First-principles data

In the lab, HfGa3 (I4/mmm) shows a volume of 17.01 Å³/atom (diffraction). According to DFT-PBEsol, intermetallic HfGa$_3$ (Fmmm) has an average volume per atom of 16.5 Å³ per atom.
In the lab, Zr3Sn (Pm-3n) shows a volume of 22.31 Å³/atom (diffraction). At the DFT-r2SCAN level, A15 Zr$_3$Sn (Pm$\bar{3}$n) shows an average volume per atom of 22.4 Å³ per atom.
According to GAM, lanthanum yttrium oxide (La$_2$YO$_3$) (P$\bar{3}$m1) (under biaxial strain of +2.4% in the (0001) plane) has an average volume per atom of 17.2 Å³ per atom.
At the DFT (LDA) level, SnZrSe3Te (P3m1) shows an average volume per atom of 25.1 Å³ per atom.
According to vdW-DF-cx, ScIn4N5 (I-4m2) has an average volume per atom of 15.7 Å³ per atom.
According to DFT-r2SCAN, Ag3BiSe4 (P-43m) has an average volume per atom of 28.3 Å³ per atom.
According to DFT-r2SCAN, molybdenum tantalum carbide (Mo$_2$Ta$_2$C$_3$) (C2/m) has an average volume per atom of 11.9 Å³ per atom.
According to mBEEF, intermetallic AgAuSn$_8$ (C222) has an average volume per atom of 25.1 Å³ per atom.
At the LAK level, rubidium potassium indium bromide (Rb$_2$KInBr$_4$) (P2/m) shows an average volume per atom of 39.1 Å³ per atom.
According to optPBE-vdW, magnesium cadmium zinc telluride (MgCdZn$_2$Te$_4$) (Cm) has an average volume per atom of 32.7 Å³ per atom.
At the DFT-r2SCAN level, Al$_2$PSb (R3m) (under biaxial strain of -1.5% in the (10$\bar{1}$0) plane) shows an average volume per atom of 24.3 Å³ per atom.
According to SevenNet-0 (machine-learned potential), scandium gallium aluminum nitride (ScGa$_2$AlN$_4$) (Pmm2) has an average volume per atom of 12.1 Å³ per atom.
At the DFT-r2SCAN level, calcium monophosphide (P$\bar{6}$2m) shows an average volume per atom of 24.1 Å³ per atom.
At the DFT-r2SCAN level, yttrium scandium indium nitride (YSc$_2$InN$_4$) (Pmm2) (under biaxial strain of -1% in the (010) plane) shows an average volume per atom of 12.4 Å³ per atom.
According to DFT-HSE06, intermetallic Ta$_2$Mo$_3$Ni (R$\bar{3}$m) has an average volume per atom of 15.7 Å³ per atom.
At the HSEsol level, SnGe5 (Imm2) (+1.5% biaxial strain in the (010) plane) shows an average volume per atom of 24.7 Å³ per atom.